DFT results

beta-silicon carbide, +2.25% biaxial strain parallel to (110) by PBE+D3(BJ) => volume 11 Å³ per atom; vs experimental value: unstrained SiC (F-43m): volume = 10.35 Å³/atom (diffraction)
Ni2TeSe [P-6m2] by DFT (PBEsol) => density of states within about 0.2 eV of the Fermi level 0.615 states/eV per atom, mean Fermi velocity 4.342 10⁵ m/s
NaCl-type silver iodide by SCAN => theoretical band gap 1.0 eV; vs experimental value: AgI (phase not stated): band gap = 2.82 eV
CdHgS2 [P3m1] by DFT (PBE) => elastic constant C33 83.80 GPa, elastic constant C44 13.87 GPa
NiO (nickel oxide), two-dimensional crystal by DFT (PBEsol) => magnetic moment 0.5 μB per atom
low-temperature argyrodite Ag8SnSe6, (001) in-plane biaxial strain of +3%, no out-of-plane cell relaxation by DFT (PBE) => mean distance to the nearest neighbour 2.628 Å, shortest distance from Se to its first shell of neighbours 2.565 Å, longest distance from Se to its first shell of neighbours 2.986 Å
TaNb [Cmmm] by DFT (PBE) => lowest optical phonon at the zone centre (negative if imaginary) 111.3 cm⁻¹
HfSnO4 [Pmma], -1.5% biaxial strain parallel to (100) by r2SCAN+D3(BJ)-ATM => electron effective mass 0.75 electron masses
TaNbW2 [Pm] by DFT (PBEsol) => volume 16 Å³ per atom
BaSnGe3O9 [P-6c2], +1.2% biaxial strain parallel to (10-10) by DFT (PBEsol) => volume 16 Å³ per atom; vs experimental value: unstrained BaSnGe3O9 (P-6c2): volume = 15.04 Å³/atom (diffraction)
MgZnO2 [P3m1] by r2SCAN meta-GGA (remark: doubtful) => hole mass (harmonic mean over directions) 0.857 m_e
Fe4Co3Ni [I4/mmm] by PET-OMat-S (machine-learned potential) => formation energy 0.0 eV per atom
fluorite-type cobalt disilicide [Fm-3m], uniaxial strain ∥ [110]: -3% by DFT-LDA => volume 12 Å³ per atom; vs experimental value: unstrained CoSi2 (Fm-3m): volume = 12.87 Å³/atom (diffraction)
CoFe [R-3m], started as CuPt type by r2SCAN meta-GGA => magnetic moment 2.3 μB per atom; vs experimental value: CoFe (Pm-3m): saturation moment per atom = 2.5 μB (0 K)
Pd2Se3S [P2_1], uniaxial strain ∥ [010]: +0.5% by rev-vdW-DF2 (remark: doubtful) => density of states within about 0.4 eV of the Fermi level 0.238 states/eV per atom
HfSnW2N4O4 [Cm] by DFT (PBEsol) => hole mass (harmonic mean over directions) 2.495 m_e